compound	space group	case	method	remark	result	experiment
barium aluminum tantalate	Fm-3m	-	HSE06	doubtful	hole effective mass (harmonic mean over directions) 1.185 m₀	-
La2GaSi	Pmc2_1	-	MACE-MPA-0 (machine-learned potential)	-	lowest zone-center optical phonon frequency (negative if imaginary) 64.31 cm⁻¹	-
TiReSi	P-62m	-	r²SCAN	-	resistivity ρ at 300 K 56.1 μΩ-cm	-
WP2	Cmc21	+1% biaxial strain in the (001) plane	PBEsol	without LO-TO splitting	highest optical phonon frequency at Γ 531 cm⁻¹	unstrained WP2 (Cmc21): highest zone-centre phonon = 550 cm⁻¹ (single crystal, Raman scattering)
cadmium telluride	-	-1.6% strain applied along the [110] axis	DD-RSH-CAM+SOC	-	calculated smallest valence-to-conduction band gap at the same k-point 1.483 eV	unstrained CdTe (cubic, F-43m): band gap = 1.45 eV
Li2NaTaS4	P-42m	-	TASK	-	calculated smallest valence-to-conduction band gap at the same k-point 4.187 eV	-
SnPtS2Te2	P2/m	-	r2SCAN+D3(BJ)	-	minimum first-shell distance around Te 2.686 Å; longest Te bond length in the first coordination shell 2.854 Å	-
MgCdZn3S5	R3m	(0001) plane strained biaxially by -2%	r2SCAN+D4	-	ΔE vs. the undeformed cell 7.111 meV per atom; mean in-plane normal stress in the tension-positive convention -2.767 GPa	-